Computed values

crystal	symmetry	system	functional	remark	result	observed
Th2BiN2	I4/mmm, No. 139	at a pressure of 1 GPa	DFT-PBEsol	without LO-TO splitting	highest zone-center phonon frequency 552 cm⁻¹	-
ordered KCl0.8I0.2	P4/mmm, No. 123	-	PET-MAD-S 1.6 (machine-learned potential)	without LO-TO splitting	highest zone-center phonon frequency 198 cm⁻¹	-
GeBi2Te4	-	2D form	DFT-r2SCAN	-	ionization potential 5.36 eV	-
CaCN2	R-3m	+4.5% shear strain between [0001] and [1-100]	DFT-PBE	-	hole mass (harmonic mean over directions) 0.889 m_e; energy relative to the unstrained cell 0.942 meV/atom; shear stress 0.472 GPa	-
AgPO3	R3m	-	DFT-PBE	-	mean electron effective mass 0.48 electron masses	-
Fe3Sn	P63/mmc, No. 194	FM ordering	DFT-r2SCAN	-	net magnetic moment 1.89 μB per atom	Fe3Sn (P63/mmc): saturation moment per atom 1.7 μB (single crystal, 2 K, SQUID magnetometry)
ScP2S4I	P4/mmm, No. 123	at a pressure of 6 GPa	SCAN	-	calculated band gap 0.00 eV	-
Y6AlN7	C2/m, No. 12	-	SevenNet-l3i5 (machine-learned potential)	-	bulk modulus 156 GPa	-
PdNi7Si8	Pm, No. 6	(010) plane strained biaxially by +0.5%	DFT-PBE	-	calculated band gap 0.00 eV	-
Ru2IrNi	Pmm2	+1.5% uniaxial strain along [100], other dimensions held	DFT-PBE	-	density of states within about 0.2 eV of the Fermi level 1.278 states/eV per atom; mean Fermi velocity 2.944 10⁵ m/s; energy relative to the unstrained cell 4.304 meV/atom; uniaxial stress, positive in tension 6.904 GPa	-
Zr4AlSiC2	Pm	at 20 GPa	DFT-PBEsol	-	density of states within about 0.2 eV of the Fermi level 0.277 states/eV per atom	-
VNbO4	I41md, No. 109	AFM stacking of FM (001) layers	RPBE	doubtful	density of states within about 0.4 eV of the Fermi level 0.507 states/eV per atom	-
NbP	P-6m2	-	DFT-PBEsol	-	density 6.608 g/cm³; mean distance to the nearest neighbour 2.523 Å; lattice constant a 3.291 Å; lattice constant c 3.320 Å; mean distance from the Nb site to its 6 nearest neighbours 2.523 Å	NbP (tetragonal, I41md): density 6.5 g/cm³ (298 K)
sarcopside-type Ni3P2O8	-	-	PBE+U	-	lattice constant a 5.899 Å; lattice constant b 4.750 Å; lattice constant c 10.22 Å; β of the conventional cell 90.80 °	a = 5.831, b = 4.698, c = 10.11 Å (powder X-ray Rietveld refinement, on the paper's own axes)
Ba2ZrPbO6	P4/mmm, No. 123	(001) plane strained biaxially by +1.2%	HSE06@PBE	-	calculated smallest direct gap 2.262 eV	-
WMoS2Te2	P-6m2, No. 187	(0001) plane strained biaxially by +0.8%	rVV10	-	energy relative to the unstrained cell 1.404 meV/atom; mean in-plane stress, positive in tension 1.349 GPa	-
NbWO4	Cmmm, No. 65	-0.8% [100] uniaxial strain	DFT-PBEsol	-	volume 11.2 Å³ per atom	-
Sr2NbTiO6	P4/mmm, No. 123	(001) plane strained biaxially by +0.5%	PET-OMat-S (machine-learned potential)	-	volume 13.1 Å³ per atom	-
K2PdF6	Fm-3m	-	DFT-r2SCAN	-	mean electron effective mass 1.96 electron masses	-
GdNiIrGe2	P4/nmm, No. 129	-	PBE+U	-	formation energy -0.67 eV per atom	-
Sr2TiTaO6	P4/mmm	-	vdW-DF-C09	-	calculated band gap 0.00 eV	-
ordered CdS0.5Se0.5	I212121, No. 24	(001) plane strained biaxially by -2%	DFT-PBEsol	-	mean electron effective mass 0.08 electron masses	-
S	P3121	-	DFT-r2SCAN	-	bulk modulus 13 GPa	S (amorphous, glassy): bulk modulus 7.9 GPa (273 K)
PbCdS2	P3m1, No. 156	-	DFT-HSE06	-	calculated band gap 1.91 eV	-
In3V3N8	P-6, No. 174	-	PET-OMAD-S (machine-learned potential)	-	volume 14.7 Å³ per atom	-
SnGe2Si3N8	C2, No. 5	(001) plane strained biaxially by -1%	DFT-PBEsol	-	volume 10.9 Å³ per atom	-
ordered W0.5Mo0.5Se2	-	2D form	WC	-	ionization potential 5.05 eV	-
rock-salt PbSe	Fm-3m	-	DFT-PBEsol	-	shear modulus (Hill average) 29.13 GPa; Young's modulus (Hill average) 73.61 GPa; elastic constant C11 135.2 GPa; elastic constant C12 10.17 GPa; elastic constant C44 16.49 GPa	shear modulus 25.3 GPa (rock salt, ultrasonic sound velocity), Young's modulus 65.2 GPa (rock salt, ultrasonic sound velocity), C11 124 GPa (cubic), C12 19.7 GPa (rock salt, 77.4 K), C44 15.91 GPa (298 K)
Mg2AsI	R3m, No. 160	-1.5% [11-20] uniaxial strain	DFT-PBEsol	-	energy relative to the unstrained cell 0.825 meV/atom; uniaxial stress, positive in tension -0.558 GPa	-
MgSn3O4	P4mm, No. 99	-	DFT-PBE	-	calculated smallest direct gap 1.808 eV	-
lutetium tritelluride	-	2D form	DFT-PBEsol	-	lowest optical phonon at the zone centre (negative if imaginary) -26.16 cm⁻¹	-
tetragonal tin monoxide	-	-	LDA+U	-	calculated band gap 0.19 eV	band gap 0.7 eV